{"formula": "Ga4PBi2Sb", "sg": "I-42m", "case": "+4.5% uniaxial strain along [001], other dimensions held", "xc": "PET-MAD-S 1.6 (machine-learned potential)", "energy difference ΔE with respect to the unstrained lattice [meV atom⁻¹]": 12.82, "tension-positive uniaxial stress [GPa]": 3.180}
{"formula": "cubic SrTiO3", "case": "at 1.5 GPa", "xc": "PBEsol", "remark": "without LO-TO splitting", "maximum zone-center phonon frequency (no LO-TO splitting) [cm⁻¹]": 542, "observed": "SrTiO3 (cubic perovskite, Pm-3m) at ambient pressure: highest zone-centre phonon = 546 cm⁻¹ (earlier experimental reports)"}
{"formula": "BaSrTiZrO6", "sg": "F-43m", "case": "-2.4% biaxial strain in the (001) plane", "xc": "HSE06", "calculated E_gap [eV]": 3.95}
{"formula": "Sc2AlGaN4", "sg": "Pm", "xc": "SevenNet-l3i5 (machine-learned potential)", "remark": "without LO-TO splitting", "maximum zone-center phonon frequency (no LO-TO splitting) [cm⁻¹]": 686}
{"formula": "RbKRe4As4", "sg": "C2/m", "case": "+1.5% biaxial strain in the (010) plane, other dimensions held", "xc": "LDA", "N(E) within ~0.2 eV of E_F [states/eV per atom]": 0.523}
{"formula": "SiGe5N8", "sg": "Pm", "xc": "rSCAN", "calculated minimum vertical band gap [eV]": 3.096}
{"formula": "Ga6SbBi5", "sg": "Pmm2", "case": "+2.4% uniaxial strain along [100], other dimensions held", "xc": "r2SCAN", "average nearest-neighbor distance [Å]": 2.738, "smallest first-neighbour distance of bismuth [Å]": 2.756, "largest Bi–ligand distance in the first coordination shell [Å]": 2.775}
{"formula": "monoclinic InSe", "sg": "C2/m", "xc": "LDA", "conduction-band effective mass [m0]": 0.19, "observed": "InSe (phase not stated): electron mass = 0.143 m_e"}
{"formula": "TiSnSi2O8", "sg": "P3", "case": "P3 order with 50% unlike pairs", "xc": "MACE-MPA-0 (machine-learned potential)", "energy relative to the P3 ordering with 25% unlike pairs [meV atom⁻¹]": -12.05}
{"formula": "MgCaO2", "sg": "R-3m", "case": "+2% biaxial strain in the (11-20) plane, other dimensions held", "xc": "PBEsol", "average nearest-neighbor distance [Å]": 2.239, "smallest first-neighbour distance of oxygen [Å]": 2.202, "largest O–ligand distance in the first coordination shell [Å]": 2.359}
{"formula": "Ca3Mn2O7", "sg": "Cmcm", "case": "-2.4% biaxial strain in the (001) plane", "xc": "PBEsol", "largest Mn–ligand distance in the first coordination shell [Å]": 1.882, "ε_zz (z normal to the (001) plane) [%]": 1.814}
{"formula": "YTaBr7Cl", "sg": "P1", "case": "+1.2% biaxial strain in the (100) plane", "xc": "PBE+D3(BJ)", "energy difference ΔE with respect to the unstrained lattice [meV atom⁻¹]": 0.331, "average in-plane stress (tensile positive) [GPa]": 0.239}
{"formula": "AlBN2", "sg": "R3m", "case": "+2% biaxial strain in the (0001) plane", "xc": "LDA", "atomic volume [A^3/atom]": 8.2}
{"formula": "Ga2SeS", "sg": "P3m1", "case": "+1% uniaxial strain along [1-100]", "xc": "PBE+D3(BJ)", "atomic volume [A^3/atom]": 23.2}
{"formula": "CoFeC4", "sg": "R-3m", "xc": "PET-OMat-S (machine-learned potential)", "ΔE_f [eV/atom]": 1.56}
{"formula": "cotunnite-type CaH2", "sg": "Pnma", "xc": "optB88-vdW", "harmonic mean of the directional hole effective masses [m0]": 1.678}